Simulation summary

Within LDA, Mn2Au3Ni3 (P-4m2) is found to have a largest atomic spin magnetic moment of 3.625 μB.

trigonal Mn₂PBr (P3m1) (on the lattice of Mn2PI) was studied in r²SCAN, where its largest atomic spin magnetic moment equals 4.113 μB.

tetragonal Sr₂FeTl₂O₆ (I4/mmm) was studied in r²SCAN, where its largest atomic spin magnetic moment equals 3.810 μB.

β-CrPO4 (Cmcm) (-1.5% biaxial strain in the (001) plane) was studied in rSCAN (remark: not the ground state), where its largest atomic spin magnetic moment equals 2.858 μB. Experiment gives unstrained CrPO4 (β, CrVO4 type, Cmcm) an ordered moment of 2.5 μB (for Cr, neutron diffraction).

RbAgNiO2 (Cccm) was studied in PBE+U, where its largest atomic spin magnetic moment equals 1.760 μB.

K2NaCrF6 (Fm-3m) was studied in BLYP, where its largest atomic spin magnetic moment equals 2.741 μB.

Within HSE06, Ba2RuSnO6 (P4/mmm) (remark: doubtful) is found to have a largest atomic spin magnetic moment of 1.126 μB.

Within HSE06, monoclinic KCrP₂S₇ (C2) is found to have a largest atomic spin magnetic moment of 2.817 μB.

Within TASK, CrBr2 (P-1) is found to have a largest atomic spin magnetic moment of 3.611 μB.

Within PBE, a two-dimensional (2D) nanosheet of NiPS₃ (remark: not the ground state) is found to have a largest atomic spin magnetic moment of 1.264 μB, a density of states within about 0.2 eV of the Fermi energy of 0.214 states/eV per atom and a degree of spin polarisation around EF of -6.41 %.

Within PBE, Na2VF6 (C2/m) is found to have a largest atomic spin magnetic moment of 0.962 μB and a ΔE (vs. P-3m1 phase) of -23.55 meV/atom.

Within WC, cubic Mn (Im-3m) (at 6 GPa) (remark: doubtful) is found to have a largest atomic spin magnetic moment of 0.580 μB. As measured, Mn (α, I-43m) at ambient pressure has an ordered moment of 2.32 μB (for Mn, site I, noncollinear antiferromagnetic state, Freeman-Watson form factor, neutron diffraction).

tetragonal Cr₃AgN (P-4m2) was studied in HSE03, where its largest atomic spin magnetic moment equals 2.723 μB.

monoclinic LiMn₃O₂F₆ (P2₁/c) was studied in PBE+U, where its largest atomic spin magnetic moment equals 4.000 μB.

Within PBE+D3(BJ), rhombohedral GeCrTe₃ (R-3) (-1% biaxial strain in the (0001) plane) is found to have a largest atomic spin magnetic moment of 2.795 μB, an energy relative to the unstrained structure of 1.893 meV/atom and an avg. in-plane stress (+ = tension) of -1.100 GPa. Measurements on unstrained GeCrTe3 (layered van der Waals crystal, ferromagnetic, R-3) find an ordered moment of 3 μB (single crystal, for Cr, 10 K, magnetization).

hexagonal YVSi₃ (P6₃/mmc) was studied in PBE, where its largest atomic spin magnetic moment equals 0.000 μB.

Within vdW-DF, monoclinic VWO₅ (Cc) is found to have a largest atomic spin magnetic moment of 0.926 μB.

Within PBEsol, monoclinic FeNbO₄ (P2/c) (remark: not the ground state) is found to have a largest atomic spin magnetic moment of 3.696 μB.

Within PBE, EuGa2S2Se2 (Pm) (+3% biaxial strain in the (001) plane, other dimensions held) is found to have a largest atomic spin magnetic moment of 6.660 μB, an energy relative to the unstrained structure of 8.408 meV/atom and an avg. in-plane stress (+ = tension) of 1.753 GPa.

NiGa2S4 (C2/m) was studied in LDA, where its largest atomic spin magnetic moment equals 0.831 μB.

Within PBE+U, a sheet of MnPS3 (remark: not the ground state) is found to have a largest atomic spin magnetic moment of 4.567 μB.

Within HSE06, tetragonal Ba₂RuTaO₆ (P4/mmm) is found to have a largest atomic spin magnetic moment of 0.668 μB.

Within PBE+U, orthorhombic BaFeV₂O₇ (Pmn2₁) is found to have a largest atomic spin magnetic moment of 4.140 μB.

Within r²SCAN, orthorhombic KV₂InF₁₀ (Pmma) is found to have a largest atomic spin magnetic moment of 1.860 μB.